CaMg2NP in P4/mmm | DFT-HSE06 | calculated smallest valence-to-conduction band gap at the same k-point: 0.907 eV
MgCdSi2P4 in I-4, +2.4% biaxial strain in the (001) plane | DFT-HSE06 | calculated smallest valence-to-conduction band gap at the same k-point: 1.899 eV | energy relative to the unstrained structure: 7.042 meV/atom | mean in-plane stress σ_∥ (positive = tensile): 2.180 GPa
BiSeBr in P21/m | DFT (LDA) | calculated smallest valence-to-conduction band gap at the same k-point: 1.223 eV [observed: BiSeBr (Pnma): smallest direct gap = 1.54 eV (film, room-temperature photoluminescence peak)]
In3Ga5Se5S3 in P3m1, -0.75% biaxial strain in the (0001) plane | r²SCAN+rVV10 | calculated smallest valence-to-conduction band gap at the same k-point: 1.387 eV
Ca4BiTe2Br in I4/mmm, at 1 GPa | DFT-r2SCAN | calculated smallest valence-to-conduction band gap at the same k-point: 1.357 eV
ordered Mg0.75Cd0.25Te in P-43m, at 2 GPa | M11 | calculated smallest valence-to-conduction band gap at the same k-point: 7.179 eV [observed: Mg0.75Cd0.25Te (alloy, F-43m): band gap = 2.8 eV (film)]
CaHe2SnF6 in Fm-3m | TASK | calculated smallest valence-to-conduction band gap at the same k-point: 8.552 eV
BaAl2O4 in P6322, -1.5% uniaxial strain along [0001] | DFT-r2SCAN | calculated smallest valence-to-conduction band gap at the same k-point: 4.659 eV [observed: BaAl2O4 (P63): optical gap = 6.5 eV (roughly, at 10 K, by ultraviolet excitation spectroscopy, on a powder)]
LuAl2GaN4 in Pmm2 | DFT-PBEsol | calculated smallest valence-to-conduction band gap at the same k-point: 2.570 eV
Ba3Mg2As4 in C2/m | SOGGA11-X | calculated smallest valence-to-conduction band gap at the same k-point: 1.826 eV
GeSi5 in Imm2 | HSE03 | calculated smallest valence-to-conduction band gap at the same k-point: 1.466 eV
B4 magnesium selenide, +1% biaxial strain in the (0001) plane | evGW0@PBEsol | calculated smallest valence-to-conduction band gap at the same k-point: 4.229 eV [observed: unstrained MgSe (zinc blende, F-43m): band gap = 4.05 eV (300 K)]
wurtzite magnesium telluride, +1.5% shear strain between [11-20] and [0001] | DFT-HSE06 | calculated smallest valence-to-conduction band gap at the same k-point: 3.273 eV [observed: unstrained MgTe (β, wurtzite, P63mc): band gap = 3.49 eV (direct)]
Cd4SnTe5 in Imm2 | DFT (LDA) | calculated smallest valence-to-conduction band gap at the same k-point: 1.144 eV
RbNaBr2 in R-3m | GW (G₀W₀@r²SCAN) | calculated smallest valence-to-conduction band gap at the same k-point: 6.874 eV
ordered CdSe0.5Te0.5 in I-42d, at 1.5 GPa | DFT-r2SCAN | calculated smallest valence-to-conduction band gap at the same k-point: 1.118 eV